A (001)-oriented slab of SiTi (thickness ≈ 10 Å) was studied in PBE, where its lattice constant a equals 3.647 Å, its lattice constant b equals 6.533 Å, its mean distance to the nearest neighbour equals 2.468 Å and its height between the outermost atoms equals 9.196 Å. Within PBE, GeN₂OSi (No. 9) is found to have a lattice constant a of 9.211 Å, a lattice constant b of 5.691 Å, a lattice constant c of 5.033 Å, a density of 3.644 g/cm³, a mean distance to the nearest neighbour of 1.708 Å and a β of the conventional cell of 90.73 °. Within vdW-DF-cx, B-type O₃Sc₂ (No. 12) is found to have a theoretical widest gap near the Fermi level of 3.493 eV and a theoretical gap between filled and empty levels of 3.493 eV. Experiment gives O3Sc2 (Ia-3) a band gap of 6.3 eV. Within PBEsol, a manganese-on-silicon substitution in Ge₂Si (No. 22) (-1% biaxial strain in the (110) plane (cubic {100}), 1 in 10 substituted) is found to have a lattice constant a of 5.551 Å, a lattice constant b of 5.692 Å, a lattice constant c of 16.58 Å, a mean distance from the doped site to its 4 nearest neighbours of 2.401 Å and a change in volume per atom of 0.872 %. a CdMg₄O₅(010) slab (No. 71) (6.5-Å-thick slab) was studied in PBEsol, where its electron affinity equals 2.8 eV. Within MEAM (force field), a hcp Zr(10-10) slab (11.0-Å-thick slab) is found to have a surface energy of 2.2 J/m². In experiments on Zr (α (hcp), P63/mmc), the mean surface energy is 1.9 J/m². Within r²SCAN, a selenium-on-sulfur substitution in pyrite-type CuS₂ (1 out of 16) (remark: doubtful: it includes the strain energy of another functional's geometry) is found to have a substitution energy of 0.2 eV. Within PBEsol, the (001) surface of Mg2ZnO3 (I4/mmm) (6.3 Å film) is found to have an electron affinity of 2.4 eV. Within HSE06@PBE, a Pb₂SSe(100) slab (No. 129) (6.4-Å-thick slab) is found to have an ionization potential of 4.9 eV. a β-AlNi(110) slab (12.1-Å-thick slab) was studied in LDA, where its work function equals 4.8 eV. In the lab, the (110) surface of AlNi (Pm-3m) shows a work function of 4.81 eV (CsCl structure (B2), (110) face, photoemission low-energy cutoff). The (010) surface of Ga (Cmce) (7.6 Å film) was studied in r2SCAN+D3(BJ), where its density of states within about 0.2 eV of the Fermi level equals 0.380 states/eV per atom. an AlH₃(010) slab (No. 58) (3.7-Å-thick slab) was studied in SevenNet-0+D3(BJ) (machine-learned potential), where its surface energy equals 0.5 J/m². Within LDA, a neutral fluorine interstitial defect in Mo₂SSe₃ (No. 156) (24 atoms per supercell) (remark: doubtful) is found to have a net spin moment of the cell of 0.000 μB and a largest spin moment on one atom of 0.000 μB. Within r²SCAN, a neutral In vacancy in InAlO2 (P63/mmc) (32-atom cell) is found to have a theoretical gap between filled and empty levels of 0.000 eV. Within HSE06@PBE, the (11-20) surface of CdZnSSe (P3m1) (6.0 Å film) is found to have a theoretical smallest direct gap of 2.995 eV. Experimentally, Cd0.5Zn0.5S0.5Se0.5 (wurtzite, P63mc) has a band gap of 2.43 eV (film, 300 K, optical transmission). Neutral antisite sulfur on the selenium sublattice in a sheet of Ge₂SSe (36 atoms per supercell) was studied in r²SCAN, where its ionization potential equals 4.5 eV.